Simulation summary

PBE+D3(BJ) run on 1T-niobium diselenide (#164), -1.5% biaxial strain in the (0001) plane (remark: without LO-TO splitting) finished: maximum zone-center phonon frequency (no LO-TO splitting) = 317 cm⁻¹
rigid-ion Morse (force field) run on ordered BaZr₀.₅Ti₀.₅O₃ (#99) (remark: doubtful; without LO-TO splitting) finished: maximum zone-center phonon frequency (no LO-TO splitting) = 856 cm⁻¹
DFT (LDA) run on cubic potassium hexachlorotellurate (remark: without LO-TO splitting) finished: maximum zone-center phonon frequency (no LO-TO splitting) = 305 cm⁻¹; vs experiment: K2TeCl6 (phase not stated): highest zone-centre phonon = 301 cm⁻¹ (Raman-active A1g Te-Cl stretch, IR and Raman)
DFT-PBE run on SnAg₂Br₆ (#225) (remark: without LO-TO splitting) finished: maximum zone-center phonon frequency (no LO-TO splitting) = 206 cm⁻¹
DFT-r2SCAN run on B2 TiRu (Pm-3m), -2.4% uniaxial strain along [110] (remark: without LO-TO splitting) finished: maximum zone-center phonon frequency (no LO-TO splitting) = 245 cm⁻¹
DFT-PBEsol run on zirconium diselenide (#137) (remark: without LO-TO splitting) finished: maximum zone-center phonon frequency (no LO-TO splitting) = 229 cm⁻¹
PET-MAD-S 1.6 (machine-learned potential) run on Ti₂NbHfSi₄ (#25) (remark: without LO-TO splitting) finished: maximum zone-center phonon frequency (no LO-TO splitting) = 392 cm⁻¹
MACE-MPA-0 (machine-learned potential) run on ordered Hf₀.₅Zr₀.₅SiO₄ (#119), at 6 GPa (remark: without LO-TO splitting) finished: maximum zone-center phonon frequency (no LO-TO splitting) = 995 cm⁻¹; vs experiment: Hf0.5Zr0.5SiO4 (alloy, I41/amd) at ambient pressure: highest zone-centre phonon = 1014 cm⁻¹ (Raman spectroscopy)
PET-MAD-S 1.6 (machine-learned potential) run on ordered Ta₀.₅Nb₀.₅P (#123) (remark: without LO-TO splitting) finished: maximum zone-center phonon frequency (no LO-TO splitting) = 334 cm⁻¹
DFT-PBE run on GeCSi₁₀ (#8), +1.12% shear strain between [010] and [001] (remark: without LO-TO splitting) finished: maximum zone-center phonon frequency (no LO-TO splitting) = 664 cm⁻¹
MACE-MPA-0 (machine-learned potential) run on La2Y2Al2O9 (P3m1) (remark: without LO-TO splitting) finished: maximum zone-center phonon frequency (no LO-TO splitting) = 686 cm⁻¹
MACE-MPA-0 (machine-learned potential) run on FeSi-type ruthenium monosilicide (remark: without LO-TO splitting) finished: maximum zone-center phonon frequency (no LO-TO splitting) = 418 cm⁻¹